Crystal; Symmetry; Case; Theory; Remark; Result; experimental value
foordite SnNb2O6; -; -; HSE06; -; volume 13.0 Å^3/atom; volume 12.87 Å³/atom (diffraction)
orthorhombic TiAg; Pmma; +2.4% biaxial strain in the (010) plane; PBEsol; -; magnetization M 0.00 μB per atom; -
monoclinic Ca2N2S; C2/c; +0.8% uniaxial strain along [010]; PBEsol; -; "near-Fermi-level density of states (DOS, window half-width ≈ 0.2 eV) 0.507 states/eV per atom; strain energy Es 0.248 meV per atom; uniaxial normal stress (compression negative) 0.540 GPa"; -
tetragonal TiCoPdGa; I-4m2; at 4 GPa; r2SCAN; -; "near-Fermi-level density of states (DOS, window half-width ≈ 0.2 eV) 0.299 states/eV per atom; average electron speed at the Fermi level 2.351 10⁵ m/s"; -
V4N2AsSb; P-6m2; on the lattice of Ti4N2AsSb; HSE03; -; calculated energy gap 0.00 eV; -
zinc-blende LiF; -; -; r2SCAN; -; volume 9.8 Å^3/atom; LiF (Fm-3m): volume 8.17 Å³/atom (diffraction)
orthorhombic SrCaPt2Ge6; Amm2; -; PBEsol; -; volume 19.9 Å^3/atom; -
cubic ZnNbCu4; F-43m; on the lattice of MgNbCu4; PBEsol+SOC; -; near-Fermi-level density of states (DOS, window half-width ≈ 0.2 eV) 0.886 states/eV per atom; -
SbInF6; R-3; -; PBEsol; -; enthalpy of formation -2.36 eV per atom; -
trigonal Pt2S3Te; P3m1; +3% biaxial strain in the (0001) plane; optB88-vdW; -; volume 20.6 Å^3/atom; -
cubic CaMgLaGa; F-43m; -; PBEsol; -; "elastic tensor component C44 37.98 GPa; Drude plasma energy ħω_p averaged over directions 2.801 eV; orientationally averaged ρλ figure of merit 30.71 10⁻¹⁶ Ω m²; VRH Poisson's ratio 0.233; polycrystalline longitudinal sound velocity 4.223 km/s; transverse acoustic velocity vT in polycrystalline form 2.490 km/s"; -
tetragonal GaAlN2; P4/mmm; at 6 GPa; HSE06; -; wavenumber of the lowest-lying optical phonon at the Brillouin zone centre (negative if imaginary) 242.8 1/cm; -
orthorhombic RuIr2; Cmcm; -; MACE-MPA-0 (machine-learned potential); -; enthalpy of formation -0.02 eV per atom; -
SiSn; Pmma; +3.6% biaxial strain in the (001) plane; r2SCAN; -; volume 28.1 Å^3/atom; -
monoclinic MoAs2; C2/m; at 20 GPa; PBEsol; -; "near-Fermi-level density of states (DOS, window half-width ≈ 0.2 eV) 0.280 states/eV per atom; G_VRH 121.9 GPa; polycrystalline Young's modulus (Hill) 313.5 GPa; VRH Poisson's ratio 0.286; polycrystalline longitudinal sound velocity 6.696 km/s; transverse acoustic velocity vT in polycrystalline form 3.665 km/s"; -
tetragonal Na2GaAlO4; I-4; -; PBEsol; without LO-TO splitting; ω_max(Γ) 748 1/cm; -
monoclinic La5Nb2O12; C2/m; -; r2SCAN; -; "a 12.99 Å; b-axis lattice constant 6.095 Å; cell parameter along the c axis 7.851 Å; crystallographic density Dx 6.006 g/cm^3; average nearest-neighbor distance ⟨dNN⟩ 2.204 Å; conventional unit-cell parameter β 107.4 deg"; -
cinnabar-type CdTe; P3121; +1% uniaxial strain along [1-100]; DD-RSH-CAM; -; calculated minimum direct band gap 0.987 eV; unstrained CdTe (F-43m): band gap 1.56 eV (bulk)
LaRu2Ge2N; Fmmm; -; r2SCAN+rVV10+SOC; -; near-Fermi-level density of states (DOS, window half-width ≈ 0.4 eV) 0.492 states/eV per atom; -
HfTe3; P21/m; -; LDA; -; enthalpy of formation -0.65 eV per atom; -
Rb2P3N3; Fmmm; -; BEEF-vdW; doubtful; direction-averaged hole mass mh (harmonic mean) 0.944 m0; -
orthorhombic Hf4N3O; Cmmm; -; PBEsol; -; enthalpy of formation -1.98 eV per atom; -
tetragonal Cr2Mn3Al; P4/mmm; +1.5% biaxial strain in the (001) plane; HSE06; -; calculated energy gap 0.00 eV; -
monoclinic SrAlSiN3; P21; -; r2SCAN; -; "mean clamped-ion dielectric constant 4.562; direction-averaged n(0) 2.136"; -